DFT results

In₄GaAs₅ (I-4)
functional: PET-OMat-S (machine-learned potential)
bulk modulus: 50 GPa

Co₂B (I4/mcm), (001) biaxial strain, ε_∥ = +2.4%, ε_⊥ = 0
functional: LDA
density of states within about 0.2 eV of the Fermi level: 1.206 states/eV per atom
spin polarisation near the Fermi level: -49.76 %
largest spin moment on one atom: 0.853 μB
magnetocrystalline anisotropy (positive for an easy axis): -0.036 meV/atom
magnetocrystalline anisotropy per volume (positive for an easy axis): -0.676 MJ/m³
orbital moment of the most magnetic element: 0.032 μB
experiment: unstrained Co2B (tetragonal CuAl2-type, I4/mcm): ordered moment 0.8 μB (for Co)

rammelsbergite (NiAs₂) (Pnnm), biaxially strained by +2.25% in the (001) plane
functional: PBEsol
density of states within about 0.2 eV of the Fermi level: 0.419 states/eV per atom
energy relative to the unstrained cell: 9.691 meV/atom
mean in-plane stress, positive in tension: 4.199 GPa

CaYSe2 (P63/mmc)
functional: HSE06
density of states within about 0.2 eV of the Fermi level: 0.317 states/eV per atom